Computed values

compound  space group  system  measured  theory  remark  result
Al2In2STe3  P3m1, no. 156  -  -  r2SCAN+D3(BJ)  -  volume 31.1 Å³/atom
HfSnS2Se2  C2/m, no. 12  -  -  r2SCAN+D3(BJ)  -  calculated band gap 0.15 eV
Al4Pd2Mn  R-3m, no. 166  -  -  PBEsol  -  volume 14.8 Å³/atom
NbMoCo8Al2  P3m1  -  -  r2SCAN  doubtful  volume 12.3 Å³/atom
Hg2MgSTe2  Cm, no. 8  -  -  PET-OMAD-S (machine-learned potential)  -  lowest optical phonon at the zone centre (negative if imaginary) 19.16 cm⁻¹
Sc3S2  R-3m, no. 166  -  -  r2SCAN  -  density of states within about 0.2 eV of the Fermi level 0.848 states/eV per atom
BiInTlLaSe4  P2/m, no. 10  -  -  HSE06  -  calculated smallest direct gap 1.546 eV
Cd4PbS5  I4/mmm, no. 139  -  -  PET-OMat-S (machine-learned potential)  -  formation energy -0.49 eV/atom
In2NiYb  Cmcm, no. 63  uniaxial [010] strain of -3%, laterally clamped  -  HSE12s  -  density of states within about 0.2 eV of the Fermi level 0.311 states/eV per atom
SiSn  I-4, no. 82  under biaxial strain of -0.8% in the (001) plane  -  SevenNet-l3i5 (machine-learned potential)  -  volume 27.2 Å³/atom
Zn3Rh4As  I4/mmm, no. 139  -  -  optB86b-vdW  -  density of states within about 0.2 eV of the Fermi level 0.271 states/eV per atom
In5Au6  C2/m, no. 12  -  -  r2SCAN  -  density of states within about 0.4 eV of the Fermi level 0.325 states/eV per atom
CuAu-ordered copper indium sulfide  -  -  CuInS2 (I-42d): highest zone-centre phonon = 328 cm⁻¹ (infrared spectroscopy)  PET-OMat-S (machine-learned potential)  without LO-TO splitting  highest zone-center phonon 289 cm-1
SnTa2S2Se4  P3m1  -  -  r2SCAN+D3(BJ)  -  volume 23.0 Å³/atom
TiSiGe  Fdd2, no. 43  +1% uniaxial strain parallel to [100]  -  MACE-MPA-0 (machine-learned potential)  -  energy relative to the unstrained cell 1.016 meV/atom; uniaxial stress, positive in tension 2.146 GPa
ZrCs2ClBr5  I4mm, no. 107  -  -  PET-OMat-S (machine-learned potential)  without LO-TO splitting  highest zone-center phonon 287 cm-1
V4Fe7RhSi4  P-43m  on the lattice of Mn4Fe7RhSi4  -  r2SCAN  doubtful  magnetic moment 0.29 μB/atom
C6H6S6  P21/c  at 1.5 GPa  -  vdW-DF-cx  -  hole mass (harmonic mean over directions) 4.350 m_e
Cd2Pb3S2Te3  Cm, no. 8  -  -  PET-OMAD-S (machine-learned potential)  -  volume 27.5 Å³/atom
SnCd2PbTe4  Pmmm, no. 47  -  -  SevenNet-l3i5 (machine-learned potential)  without LO-TO splitting  highest zone-center phonon 112 cm-1
Ta2FeZn  P4/mmm  -  -  M06-SX  -  density of states within about 0.2 eV of the Fermi level 0.445 states/eV per atom; mean Fermi velocity 6.038 10⁵ m/s
HgLi2SiS3Se  Cm, no. 8  -  -  BEEF-vdW  -  calculated smallest direct gap 1.740 eV
NiIrGe2Si2  R-3m, no. 166  -  -  MACE-MPA-0 (machine-learned potential)  -  formation energy -0.26 eV/atom
Cu2Au8Mn  C2/m, no. 12  under biaxial strain of -0.75% in the (100) plane  -  PBEsol  -  density of states within about 0.4 eV of the Fermi level 0.318 states/eV per atom; spin polarisation near the Fermi level -7.71 %; largest spin moment on one atom 4.016 μB; energy relative to the unstrained cell 0.624 meV/atom; mean in-plane stress, positive in tension -0.745 GPa
Cu5MnP  P4/mmm, no. 123  -  -  MGGAC  -  density of states within about 0.2 eV of the Fermi level 0.368 states/eV per atom; spin polarisation near the Fermi level -10.45 %; largest spin moment on one atom 4.164 μB
Zr5N4  R-3m, no. 166  at a pressure of 5 GPa  -  r2SCAN  -  volume 13.1 Å³/atom
InCd6Sb  I4/mmm, no. 139  cell parameters taken from Au6InSb  -  PBEsol  doubtful  density of states within about 0.2 eV of the Fermi level 0.405 states/eV per atom
RhCs3F6  R-3, no. 148  -  -  GAM  doubtful  electron effective mass 3.02 m_e
Ti4Cu5Pt  P3m1, no. 156  -  -  r2SCAN  -  density of states within about 0.2 eV of the Fermi level 0.740 states/eV per atom
SnGe  C2/m, no. 12  -  -  GFN1-xTB (tight binding)  -  volume 19.8 Å³/atom
Zn3SeTe2  C222, no. 21  under biaxial strain of +1.5% in the (001) plane  -  r2SCAN  -  hole mass (harmonic mean over directions) 0.270 m_e; energy relative to the unstrained cell 3.138 meV/atom; mean in-plane stress, positive in tension 1.450 GPa
B7N2P3As2  R3m, no. 160  -  -  r2SCAN  doubtful: the gap is so narrow that the bands may be inverted  hole mass (harmonic mean over directions) 0.340 m_e